First-principles data

Within r2SCAN+rVV10, a (1 0 0)-oriented surface of Tl₈S₃I₂ [C2/m] is found to have an ionization energy of 5.39 eV.
zirconium monoboride (ZrB) [R-3m] was studied in DFT-PBEsol, where its density equals 6.24 g/cm³, its energy above competing phases equals 37 meV/atom and its states at Fermi level equals 0.33 per eV per atom. Experiment gives ZrB (NaCl type, Fm-3m) a density of 6.7 g/cm³ (from X-rays).
The (110) surface of Na5GaGe2 [Ibam] was studied in DFT-r2SCAN, where its work function equals 2.38 eV.
double perovskite MoLa₂LiO₆ was studied in DFT-HSE06, where its Young's modulus in HSE06 equals 130 GPa, its shear modulus equals 51 GPa, its bulk modulus equals 99.2 GPa and its shear modulus of the softest plane and direction equals 31.3 GPa.
CdCuF₄ [I4/mcm] (element: Cu) was studied in r2SCAN+U+V, where its mean U by linear response in r2SCAN equals 6.55 eV and its mean V to the ligands by linear response in r2SCAN equals 1.53 eV.
Within DFT-r2SCAN, Ba3Al2P4 [Pnma] is found to have a density of 3.97 g/cm³, an energy above competing phases of -14 meV/atom and a cohesive energy of 4.17 eV/atom. In experiments on Ba3Al2P4 (orthorhombic), the density is 4.042 g/cm³ (200 K, calculated from X-ray cell).
Within DFT-r2SCAN, ZnBe3Te4 [I-42m] is found to have an energy of formation of -0.48 eV/atom.
GaCa₂GeN [P2₁/m] was studied in DFT-r2SCAN (remark: the magnetic order is undecided), where its largest atomic moment equals 0.02 μB, its magnetisation equals 0.03 T and its size of the spin polarisation at Fermi level equals 56 %.
A (3 3 1)-oriented surface of InCo₂Ge [Fm-3m] was studied in DFT-r2SCAN, where its surface energy equals 0.83 J/m2.
A (1 1 1)-oriented surface of TiP₂S₆ [Fdd2] was studied in r2SCAN+rVV10 (remark: may be polar), where its surface energy equals 0.29 J/m2.
Ni₄ScAs₂ [P4₂/mnm] was studied in DFT-r2SCAN, where its net moment equals 0.00 μB/atom.
calcite-type vanadium(III) borate was studied in r2SCAN+U, where its net moment equals 0.40 μB/atom. In experiments on it, the saturation moment per atom is 0.362 μB (single crystal, static magnetisation).